Simulation summary

crystal & space group & system & functional & average volume per atom [Å³/atom] & lab value \\
\hline
Cd₂GeO₆Sn & No. 146 & (0001) biaxial strain, ε = +2.4% & DFT-PBE & 13 & - \\
LuO₆ScTi₂ & No. 164 & pressure: 5 GPa & DFT-PBEsol & 11 & - \\
NiPt & No. 221 & - & DFT-PBE & 13 & - \\
thortveitite (scandium disilicate) & No. 12 & (001) biaxial strain, ε = -1% & rigid-ion Morse (force field) & 12 & unstrained Sc2Si2O7 (C2/m): volume 11.47 Å³/atom (diffraction) \\